{"formula": "RbInBr4", "sg": "P21/c", "case": "(010) surface, 7.2 Å film", "xc": "DFT-r2SCAN", "electron affinity [eV]": 3.62}
{"formula": "MnFe", "sg": "Pm-3m", "case": "(110) surface, 3.9 Å film", "xc": "DFT-r2SCAN", "magnetic moment [μB per atom]": 3.32}
{"formula": "intermetallic NbWCo4", "sg": "No. 216", "case": "neutral W on the Nb site (W_Nb), 24-atom cell", "xc": "DFT-PBEsol", "density of states within about 0.4 eV of the Fermi level [states/eV per atom]": 1.557, "spin polarisation near the Fermi level [%]": -4.74, "largest spin moment on one atom [μB]": 0.198}
{"formula": "layered hexagonal aluminium nitride", "case": "(0001) surface, 6.3 Å film", "xc": "DFT-PBE", "mean distance to the nearest neighbour [Å]": 1.914, "distance between the film's outermost nuclei [Å]": 4.260, "shortest distance between two atoms [Å]": 1.912}
{"formula": "ordered Si1.75Ge1.25N4", "sg": "No. 1", "xc": "MACE-MPA-0 (machine-learned potential)", "shear modulus (Hill average) [GPa]": 107.3, "Young's modulus (Hill average) [GPa]": 270.8, "Poisson's ratio (Hill average)": 0.261}
{"formula": "MgHfP2", "sg": "R-3m", "case": "Ge substituting for P, 1 in 14", "xc": "PET-OMAD-S (machine-learned potential)", "substitution energy [eV]": 1.85}
{"formula": "delta′-NbN", "sg": "P63/mmc", "case": "(10-10) surface, 7.7 Å film", "xc": "DFT-PBE", "mean distance to the nearest neighbour [Å]": 2.156, "distance between the film's outermost nuclei [Å]": 6.455, "shortest distance between two atoms [Å]": 2.127}
{"formula": "Fe2Ni", "sg": "C2/m", "case": "(100) surface, 12.3 Å film", "xc": "DFT-r2SCAN", "magnetic moment [μB per atom]": 2.09}
{"formula": "CoAgAl2", "sg": "P4/mmm", "case": "Ni substituting for Co, under -3% of biaxial strain in the (001) plane (on the ordered crystal's own axes), 25% Ni", "xc": "DFT-PBEsol", "remark": "doubtful", "net spin moment of the cell [μB]": 0.964}
{"formula": "Cd3STe2", "sg": "No. 119", "case": "(100) surface, 9.1 Å film", "xc": "DFT-PBEsol", "electron affinity [eV]": 4.28}
{"formula": "hafnium titanium nitride (HfTi2N3)", "sg": "No. 164", "case": "(10-10) surface, 8.0 Å film", "xc": "DFT-PBE", "mean distance to the nearest neighbour [Å]": 2.033, "distance between the film's outermost nuclei [Å]": 6.823, "shortest distance between two atoms [Å]": 1.954}
{"formula": "H2NiO2", "sg": "P-3m1", "xc": "DFT (LDA)", "hole mass (harmonic mean over directions) [m_e]": 1.294, "largest spin moment on one atom [μB]": 1.575, "lab value": "ordered moment 2 μB (beta, brucite type, powder, for Ni, neutron diffraction)"}
{"formula": "anatase-type ZrO2", "sg": "I41/amd", "case": "(001) surface, 5.4 Å film", "xc": "DFT-PBEsol", "ionization energy [eV]": 5.94}
{"formula": "molybdic anhydride (MoO3)", "sg": "No. 191", "xc": "PET-MAD-S 1.6 (machine-learned potential)", "elastic constant C44 [GPa]": 60.73, "Poisson's ratio (Hill average)": 0.234, "longitudinal speed of sound in a polycrystal [km/s]": 8.704, "transverse speed of sound in a polycrystal [km/s]": 5.131, "elastic Debye temperature [K]": 688.1, "lab value": "MoO3 (Pnma): Debye temperature 340 K (calorimetric, specific heat)"}
{"formula": "lithium hexafluorohafnate (Li2HfF6)", "sg": "No. 162", "case": "(10-10) surface, 8.6 Å film", "xc": "DFT-r2SCAN", "calculated band gap [eV]": 8.42}
{"formula": "Mo3Ir", "sg": "Pm-3n", "case": "Pt substituting for Ir, 25% Pt", "xc": "DFT-r2SCAN", "lattice constant a [Å]": 4.978, "mean distance from the doped site to its 12 nearest neighbours [Å]": 2.792, "change in volume per atom [%]": 0.242}
{"formula": "CsSbF6", "sg": "R-3", "case": "(11-20) surface, 7.6 Å film", "xc": "HSE06@PBE", "electron affinity [eV]": 3.36}
{"formula": "KMgAs", "sg": "P63mc", "case": "(11-20) surface, 4.5 Å film", "xc": "DFT-PBEsol", "surface energy [J/m²]": 0.42}
{"formula": "intermetallic NbW2Mo2", "sg": "No. 8", "xc": "DFT-PBE", "density of states within about 0.2 eV of the Fermi level [states/eV per atom]": 0.466}
{"formula": "rock-salt magnesium selenide", "sg": "No. 225", "case": "(001) surface, 8.2 Å film", "xc": "DFT-PBE", "calculated smallest direct gap [eV]": 2.266, "lab value": "bulk MgSe (zinc blende, F-43m): band gap 4.05 eV (300 K)"}
{"formula": "ordered WS0.5Se1.5", "sg": "No. 164", "case": "neutral W vacancy (V_W) (next to 6 Se), 36-atom cell", "xc": "rev-vdW-DF2", "calculated gap between filled and empty levels [eV]": 0.000}
{"formula": "AgCuI2", "sg": "P21/m", "case": "sheet, 2 layers", "xc": "PBE+D3(BJ)", "calculated band gap [eV]": 1.46}
{"formula": "Bi3SbSe6", "case": "neutral Se vacancy (V_Se) (site 3 of 6) in a sheet, 20-atom cell", "xc": "DFT-PBE", "electron affinity [eV]": 4.72}
{"formula": "ordered ZnS0.5Se0.5", "sg": "No. 160", "case": "(11-20) surface, 7.9 Å film", "xc": "HSE06@PBE", "calculated band gap [eV]": 3.12}